Computed values

PET-MAD-S 1.6 (machine-learned potential) gives Mo5NbTa2 (space group I4/mmm, no. 139) an average volume per atom of 17 A^3/atom.
r²SCAN+D3(BJ) gives C16H4I4As4 (space group P-1, no. 2) (at 1.5 gigapascals) an average volume per atom of 16 A^3/atom.
vdW-DF2 gives Sn2PbSe3 (space group P-3m1, no. 164) an average volume per atom of 33 A^3/atom.
DFT (PBEsol) gives MnPtNi2 (space group Pmmm, no. 47) an average volume per atom of 12 A^3/atom.
DFT (PBEsol) predicts that HfIn2Br2I4 (space group C2/m, no. 12) (under biaxial strain of -3% in the (100) plane) has an average volume per atom of 34 A^3/atom.
MACE-MPA-0 (machine-learned potential) predicts that Pb2ScKO6 (space group P4/mmm, no. 123) (at 6 gigapascals) has an average volume per atom of 14 A^3/atom.
PET-OMAD-S+D3(BJ) (machine-learned potential) gives C5H4N2O3Se2 (space group P-1) (at 3 GPa) an average volume per atom of 10 A^3/atom.
SevenNet-l3i5 (machine-learned potential) gives AuPdTi (space group I4mm, no. 107) (-1% strain applied along the [110] axis) an average volume per atom of 16 A^3/atom.
MACE-MPA-0 (machine-learned potential) predicts that V2CsS2O (space group P4/mmm, no. 123) has an average volume per atom of 21 A^3/atom.
MACE-MPA-0 (machine-learned potential) predicts that Sn7Si2C3 (space group P3m1) (at 6 GPa) (remark: doubtful: it relaxed to a cell whose proportions differ from the given one's by over 8%) has an average volume per atom of 19 A^3/atom.
DFT (r2SCAN) gives Sn5STe4 (space group R-3m, no. 166) an average volume per atom of 31 A^3/atom.
PET-MAD-S 1.6 (machine-learned potential) predicts that Bi3SbS3 (space group P21/m) has an average volume per atom of 31 A^3/atom.
MACE-MPA-0 (machine-learned potential) predicts that Pb2Bi2O7 (space group Fd-3m, no. 227) has an average volume per atom of 15 A^3/atom.
mBEEF predicts that CuCo3Ti2 (space group R-3m, no. 166) (remark: doubtful) has an average volume per atom of 13 A^3/atom.
MACE-MPA-0+D3(BJ) (machine-learned potential) gives urea (CH4N2O) (space group P-421m) (at 3 GPa) an average volume per atom of 8 A^3/atom. When CH4N2O (P-421m) at ambient pressure is measured, the volume is 9.11 Å³/atom (293 K, diffraction).
HISS predicts that Hf4N2O5 (space group I4cm) has an average volume per atom of 12 A^3/atom.
DFT (PBEsol) predicts that Ga3CdCa (space group I-4m2, no. 119) has an average volume per atom of 20 A^3/atom.
PET-OMAD-S (machine-learned potential) gives PbCu7 (space group Fm-3m, no. 225) an average volume per atom of 13 A^3/atom.
rev-vdW-DF2 predicts that Sn4S5Te3 (space group P3m1, no. 156) (-2% strain applied along the [1-100] axis) has an average volume per atom of 26 A^3/atom.
MACE-MPA-0 (machine-learned potential) gives InCuSc2O4 (space group P-6m2) an average volume per atom of 14 A^3/atom.
DFT (r2SCAN) predicts that V2TaC2 (space group R-3m, no. 166) (under biaxial strain of +0.8% in the (11-20) plane) has an average volume per atom of 11 A^3/atom.
DFT (r2SCAN) predicts that Sn2ZrHf5Ge (space group Amm2, no. 38) (-2.4% strain applied along the [010] axis) has an average volume per atom of 21 A^3/atom.
PET-MAD-S 1.6 (machine-learned potential) gives Ca4SSe3 (space group R-3m) an average volume per atom of 25 A^3/atom.
DFT (r2SCAN) gives In3NiAl3Ge2 (space group P-62m) an average volume per atom of 19 A^3/atom.